MgCuAs (P4/nmm): calculated and measured properties

Lattice constant c: calculated: r2SCAN 6.269 Å; PBE 6.32 Å; PBEsol 6.245 Å | experiment: 6.238 Å (diffraction); 6.225 Å (C38)
Lattice constant a: calculated: PBE 4.01 Å; PBEsol 3.958 Å; r2SCAN 3.961 Å | experiment: 3.961 Å (diffraction); 3.953 Å (C38); 3.95 Å (Cu2Sb type); 3.96 Å (Cu2Sb type)
Volume: calculated: rMS-RPBEl 16.63 Å³/atom; r2SCAN 16.38 Å³/atom; PBE 16.91 Å³/atom; SevenNet-l3i5 (machine-learned potential) 16.8 Å³/atom; r2SCAN+rVV10 16.22 Å³/atom; HSE06 16.58 Å³/atom; revTPSS 16.75 Å³/atom; HSEsol 16.15 Å³/atom; PBEsol 16.31 Å³/atom; MACE-MPA-0 (machine-learned potential) 16.72 Å³/atom; PET-MAD-S 1.6 (machine-learned potential) 16.32 Å³/atom | experiment: 16.31 Å³/atom (diffraction)